DFT results

formula & space group & system & lab value & theory & remark & result \\
\hline
niobium disulfide(110) surface & P4_2/mnm & 8.5 Å thick layer & - & DFT (PBEsol) & - & work function φ 5.24 eV \\
tellurium & - & thin (001)-oriented layer, ≈10 Å thick, Te → S substitution at the outermost Te sites & - & PBE+SOC & - & theoretical electronic band gap 0.00 eV \\
Hf2Si2PI & P4mm & neutral I vacancy, 24-atom cell, from the pure elements & - & DFT (PBE) & - & defect formation energy 2.41 eV \\
Hf2SiAs3 & P-4m2 & P replacing As (8-fold site), 1 out of 12 & - & r2SCAN meta-GGA & - & substitution energy E_sub -0.32 eV \\
LiAg3Br4 & C2/m & (010) surface, 8.2 Å film & - & DFT (PBE) & - & IP 6.00 eV \\
In2NP & P3m1 & C replacing N, 1 out of 9 & - & MACE-MPA-0 (machine-learned potential) & - & substitution energy E_sub 1.54 eV \\
Sn4Pt(110) surface & Ccce & 5.6 Å thick layer & Sn4Pt (orthorhombic Sn4Pt, Ccce): work function = 4.7 eV (film, (010) face, photoemission secondary electron cut-off) & DFT (PBE) & - & work function φ 4.29 eV \\
MoFe2B4 & Immm & (001) surface, 6.3 Å film & - & WC & doubtful: it includes the strain energy of another functional's geometry & surface energy per unit area 2.81 J m-2 \\
MoReSe4 & Cm & - & - & DFT-LDA & - & density of states within about 0.2 eV of the Fermi energy 0.409 states/eV per atom \\
In2Ag & P-3m1 & - & In2Ag (C16, I4/mcm): band gap = 0 eV (a metal, no gap) & DFT (PBE) & - & theoretical electronic band gap 0.00 eV \\
SnMg2SiN4 & I-4 & neutral vacancy on the Sn sublattice, 32-atom supercell, elemental reference states & - & DFT (PBE) & doubtful: it includes the strain energy of another functional's geometry & defect formation energy 6.67 eV \\
YThNi4B4C2 & Cmmm & - & - & SevenNet-0 (machine-learned potential) & - & cell volume per atom 11.3 Å³ per atom \\